{"formula": "orthorhombic RbLi2F3", "sg": "Immm", "xc": "DFT-HSE06", "mean atomic volume [Å^3/atom]": 12}
{"formula": "tetragonal Mn2In3", "sg": "P4/m", "xc": "DFT-r2SCAN", "remark": "not the ground state", "mean atomic volume [Å^3/atom]": 20}
{"formula": "monoclinic ScAu8Ag2", "sg": "C2/m", "xc": "DFT-r2SCAN", "mean atomic volume [Å^3/atom]": 18}
{"formula": "LaYPt2", "sg": "Amm2", "xc": "PET-OMat-S (machine-learned potential)", "mean atomic volume [Å^3/atom]": 24}
{"formula": "La2NiO4", "sg": "Cmce", "xc": "PET-OMat-S (machine-learned potential)", "remark": "doubtful: it relaxed to a cell whose proportions differ from the given one's by over 8%", "mean atomic volume [Å^3/atom]": 14, "lab value": "volume 13.39 Å³/atom (diffraction)"}
{"formula": "triclinic Zn4AlIn3N4O4", "sg": "P1", "xc": "DFT-PBEsol", "mean atomic volume [Å^3/atom]": 13}
{"formula": "hexagonal Mo2As3", "sg": "P-6m2", "xc": "DFT-PBEsol", "mean atomic volume [Å^3/atom]": 17}
{"formula": "BaPtGaSnGe", "sg": "Aem2", "xc": "PET-OMAD-S (machine-learned potential)", "mean atomic volume [Å^3/atom]": 23}
{"formula": "tetragonal MgLa2", "sg": "P4/mmm", "xc": "DFT-PBEsol", "mean atomic volume [Å^3/atom]": 31}
{"formula": "orthorhombic AgPbI3", "sg": "Cmc21", "xc": "PET-OMAD-S+D3(BJ) (machine-learned potential)", "mean atomic volume [Å^3/atom]": 35}
{"formula": "orthorhombic La3AuAg3", "sg": "Imm2", "xc": "MACE-MPA-0 (machine-learned potential)", "mean atomic volume [Å^3/atom]": 27}
{"formula": "monoclinic CoPt2Al4", "sg": "C2/m", "xc": "DFT-r2SCAN", "mean atomic volume [Å^3/atom]": 15}
{"formula": "monoclinic Al3GaTeSe3", "sg": "Cm", "xc": "rev-vdW-DF2", "mean atomic volume [Å^3/atom]": 26}
{"formula": "B19 TiPd", "xc": "DFT-PBEsol", "mean atomic volume [Å^3/atom]": 15, "lab value": "TiPd (Pm-3m): volume 16.08 Å³/atom (diffraction)"}
{"formula": "monoclinic Sr2UCuAgS5", "sg": "Cm", "xc": "MACE-MPA-0 (machine-learned potential)", "mean atomic volume [Å^3/atom]": 23}
{"formula": "orthorhombic BaCuSn2", "sg": "Cmcm", "xc": "vdW-DF-C09", "mean atomic volume [Å^3/atom]": 27}